{"compound": "AgTi2Zn", "space_group": "#139", "method": "r²SCAN", "V/N [Å3/atom]": 16.0}
{"compound": "AlCuS4Zn2", "space_group": "#82", "method": "PBEsol", "V/N [Å3/atom]": 18.6}
{"compound": "As2Ga4SeSn", "space_group": "#121", "method": "r²SCAN", "V/N [Å3/atom]": 24.8}
{"compound": "ordered Nb4Al0.5Ga0.5Ge", "space_group": "#89", "method": "r2SCAN+SOC", "V/N [Å3/atom]": 17.1}
{"compound": "Cu2Ga2ScY", "space_group": "#164", "system": "at 6 GPa", "method": "HSE06", "V/N [Å3/atom]": 17.0}
{"compound": "BaCaMg", "space_group": "I4mm", "method": "r2SCAN+D3(BJ)-ATM", "V/N [Å3/atom]": 41.3}
{"compound": "PVZr", "space_group": "#189", "method": "HSE06", "remark": "doubtful", "V/N [Å3/atom]": 15.4, "measured": "PVZr (Pnma): volume = 15.39 Å³/atom (diffraction)"}
{"compound": "Mg2AgInSe4", "space_group": "I-42m", "system": "-0.75% biaxial strain in the (100) plane", "method": "HSE06", "V/N [Å3/atom]": 27.2}
{"compound": "ZrMoSe3Te", "space_group": "P3m1", "system": "+1% biaxial strain in the (0001) plane", "method": "r2SCAN+rVV10", "V/N [Å3/atom]": 24.4}
{"compound": "LaYSc2Au4Ga4", "space_group": "C2/m", "method": "HSE06", "V/N [Å3/atom]": 20.4}
{"compound": "Sr2LaFe3O9", "space_group": "P-3m1", "method": "SOGGA", "V/N [Å3/atom]": 10.9}
{"compound": "GeMo7", "space_group": "#200", "method": "PBEsol", "V/N [Å3/atom]": 15.2}